Formula  Symmetry  Case  measured  Theory  Remark  Highest phonon wavenumber at q = 0 (without LO–TO splitting) [cm^-1]
In5GaAs3Bi3  P3m1, no. 156  -  -  DFT (r2SCAN)  without LO-TO splitting  235
iron orthoniobate  Pnc2, no. 30  -  FeNbO4 (monoclinic, P2/c): highest zone-centre phonon 818 cm⁻¹ (Ag, highest Raman-active mode, Raman spectroscopy)  DFT (PBEsol)  not the ground state; without LO-TO splitting  806
NbWSiC3  P3m1, no. 156  +1.6% biaxial strain in the (10-10) plane  -  DFT (PBEsol)  without LO-TO splitting  706
Ag3AsSe4  P-43m, no. 215  -  -  DFT (PBEsol)  without LO-TO splitting  220
In4Al3P6Sb  Cm, no. 8  +1.5% shear strain between [001] and [010]  -  PET-OMAD-S (machine-learned potential)  without LO-TO splitting  422
MgHg3ZnS5  R3m, no. 160  -  -  DFT (r2SCAN)  without LO-TO splitting  373
omega-phase titanium  -  -2.4% uniaxial strain along [1-100]  -  DFT (r2SCAN)  without LO-TO splitting  237
CaLaZnCu  P3m1  -  -  PET-OMat-S (machine-learned potential)  without LO-TO splitting  269
Ba3La  Pmm2  -  -  PET-OMAD-S (machine-learned potential)  without LO-TO splitting  79
PtPd2  Cmcm, no. 63  -  -  hybrid DFT (HSE06)  without LO-TO splitting  217
RbNiSe2  I-4m2  -  -  hybrid DFT (HSE06)  without LO-TO splitting  296
ScAl5N6  P-4m2, no. 115  -  -  DFT (PBEsol)  without LO-TO splitting  828
HfMoSi2C4  P3m1, no. 156  +2% biaxial strain in the (0001) plane, other dimensions held  -  SevenNet-l3i5 (machine-learned potential)  without LO-TO splitting  865
CdSiF6  R-3, no. 148  -1% biaxial strain in the (10-10) plane  -  DFT (r2SCAN)  without LO-TO splitting  712
6H-SiC  P63mc  +1.6% biaxial strain in the (0001) plane  unstrained SiC (3-layer polytype, F-43m): highest zone-centre phonon 795 cm⁻¹ (Raman)  DFT (PBEsol)  without LO-TO splitting  915
IrGe  Pnma, no. 62  -  -  DFT (PBEsol)  without LO-TO splitting  261
Cu2Al  I4/mmm  on the lattice of Au2Al  -  hybrid DFT (HSE06)  without LO-TO splitting  144
Mg6HgS6Se  R3m, no. 160  -  -  DFT (PBEsol)  without LO-TO splitting  404
ordered GaTe0.75Se0.25  P3m1, no. 156  +2.25% shear strain between [0001] and [11-20]  -  r2SCAN+D3(BJ)  without LO-TO splitting  294
Cd2ScGe  P4/mmm, no. 123  -  -  PET-OMat-S (machine-learned potential)  without LO-TO splitting  199
AcZn2VN4  I-42m, no. 121  -1% uniaxial strain along [001]  -  DFT (r2SCAN)  without LO-TO splitting  790
InAlPSb  R3m, no. 160  -  -  SevenNet-0 (machine-learned potential)  without LO-TO splitting  402
IrPdCuAl  F-43m, no. 216  -  -  DFT-LDA  without LO-TO splitting  306
NiPdAu2In8  I4/mmm, no. 139  -  -  DFT (PBEsol)  without LO-TO splitting  182